Simulation summary

Within DFT (PBEsol), PdNi6 in #71 (-0.8% biaxial strain in the (010) plane) is found to have an a-axis lattice constant of 2.508 Å, a lattice constant b of 3.497 Å, a lattice parameter c of 17.54 Å, a crystallographic density Dx of 9.903 g cm⁻³, a mean NN distance of 2.418 Å and a d_min(Ni–first shell) of 2.401 Å. Within DFT (PBEsol), Zr3Si3N8 in #166 (+0.5% uniaxial strain along [11-20]) is found to have an E_strained − E_unstrained of 0.171 meV atom⁻¹ and a uniaxial stress (tension positive) of 1.053 GPa. Sr3GeSe in #156 was studied in GW (G₀W₀@PBE), where its calculated direct gap Eg,dir equals 1.073 eV. Mo2VReS8 in #187 was studied in hybrid DFT (HSE06), where its highest spin moment of any atom equals 0.930 μ_B. Within PBE+U, Co2NiZn7O10 in #156 is found to have a formation enthalpy of -1.60 eV/atom. Within DFT (PBE), ThCr2Si2-type KNi2Se2 in I4/mmm is found to have a density of states within about 0.2 eV of the Fermi energy of 1.196 states/eV per atom. Within GFN1-xTB (tight binding), TiS2 in #164 (remark: doubtful: it relaxed to a cell whose proportions differ from the given one's by over 8%) is found to have a density of states within about 0.2 eV of the Fermi energy of 0.356 states/eV per atom and a mean magnitude of the group velocity on the Fermi surface of 1.002 10⁵ m/s. Within DFT (PBE), GeBiInSe4 in #119 (at 2 GPa) is found to have a cell volume per atom of 26.1 Å3/atom. Within HSE06@PBE, ordered GaP0.375As0.625 in #3 (-2.25% uniaxial strain along [100], other dimensions held) is found to have a calculated direct gap Eg,dir of 1.832 eV. Within DFT (PBE), CsAgO in #139 (started as I4/mmm) is found to have a formation enthalpy of -0.75 eV/atom. KMgP in P4/nmm was studied in AM05 (remark: without LO-TO splitting), where its maximum zone-center phonon frequency (no LO-TO splitting) equals 348 cm^-1. ordered Cd0.2Zn0.8S in #160 (-1.2% biaxial strain in the (10-10) plane) was studied in DFT (PBEsol), where its calculated energy band gap equals 1.56 eV. In the lab, Cd0.2Zn0.8S (alloy, F-43m) shows a band gap of 3.25 eV (film, 190 nm, optical absorption). MgSnN2 in P-4m2 was studied in PET-OMat-S (machine-learned potential), where its elastic constant C44 equals 86.44 GPa, its νH equals 0.276, its isotropic aggregate VP equals 6.445 km/s, its polycrystalline transverse sound velocity equals 3.583 km/s and its θD from the mean sound velocity equals 489.3 K. TaMo in Cmmm (+1.6% biaxial strain in the (001) plane) was studied in MACE-MPA-0 (machine-learned potential), where its E_strained − E_unstrained equals 8.089 meV atom⁻¹ and its mean biaxial stress (tension positive) equals 4.627 GPa. Within DFT (r2SCAN), SrZrSe3 in P63/mmc (at 0.5 GPa) is found to have an a-axis lattice constant of 7.066 Å, a lattice parameter c of 6.381 Å, a crystallographic density Dx of 5.004 g cm⁻³, a mean NN distance of 2.844 Å, a d_min(Zr–first shell) of 2.671 Å and a first-shell Zr bond distance (max.) of 2.671 Å. cubic Cs3Sb in #225 was studied in DFT (r2SCAN), where its formation enthalpy equals -0.53 eV/atom. Within PET-OMAD-S (machine-learned potential), T2-MgAl2C2 is found to have a cell volume per atom of 11.3 Å3/atom. In experiments on MgAl2C2 (P-3m1), the volume is 11.49 Å³/atom (298 K, diffraction). LiMoSO in #160 was studied in DFT (PBEsol), where its cell volume per atom equals 11.8 Å3/atom. Within PBE+U, FeZnTi2O6 in P1 is found to have a cell volume per atom of 10.8 Å3/atom. VC in Fm-3m (on the lattice of TaC) was studied in PET-OMat-S (machine-learned potential) (remark: without LO-TO splitting), where its maximum zone-center phonon frequency (no LO-TO splitting) equals 310 cm^-1. Within MACE-MPA-0 (machine-learned potential), ordered Ge1.5Si1.5N4 in #6 (-2.4% biaxial strain in the (100) plane) is found to have an E_strained − E_unstrained of 16.51 meV atom⁻¹ and a mean biaxial stress (tension positive) of -9.812 GPa. HgCoF5 in P21/c was studied in PBE+U, where its formation enthalpy equals -1.98 eV/atom. Within r²SCAN+D3(BJ), PtP2 in #164 is found to have a density of states within about 0.4 eV of the Fermi energy of 0.349 states/eV per atom. ordered CdS0.5Te0.5 in #160 was studied in HSEsol, where its calculated energy band gap equals 0.78 eV. Ta2Nb2AsP3 in #25 was studied in DFT (PBE), where its calculated energy band gap equals 0.00 eV. Within MS2, TiNbCSi in #160 is found to have a density of states within about 0.2 eV of the Fermi energy of 0.574 states/eV per atom and a mean magnitude of the group velocity on the Fermi surface of 4.356 10⁵ m/s. FeCo2NiB4 in Amm2 was studied in DFT (PBEsol), where its a-axis lattice constant equals 6.032 Å, its lattice constant b equals 2.828 Å, its lattice parameter c equals 7.188 Å, its crystallographic density Dx equals 7.466 g cm⁻³, its mean NN distance equals 1.946 Å and its d_min(Fe–first shell) equals 2.056 Å. NiPd in #129 was studied in DFT (PBEsol), where its compression modulus equals 210 GPa. cubic perovskite LaAlO3 (-4.5% uniaxial strain along [111], other dimensions held) was studied in DFT (PBEsol) (remark: without LO-TO splitting), where its maximum zone-center phonon frequency (no LO-TO splitting) equals 755 cm^-1. Within DFT (PBE), KInP2S7 in C2 (remark: doubtful: it includes the strain energy of another functional's geometry) is found to have a formation enthalpy of -0.51 eV/atom. Within DFT (PBE), W2Mo in #164 (+3% biaxial strain in the (0001) plane) (remark: without LO-TO splitting) is found to have a maximum zone-center phonon frequency (no LO-TO splitting) of 200 cm^-1. Within DFT (PBE), NdAlO3 perovskite in #167 is found to have an a-axis lattice constant of 5.359 Å, a lattice parameter c of 13.01 Å, a crystallographic density Dx of 6.753 g cm⁻³ and a mean NN distance of 2.007 Å. Experiment gives it a = 5.322, c = 12.916 Å and a density of 7030 kg/m³.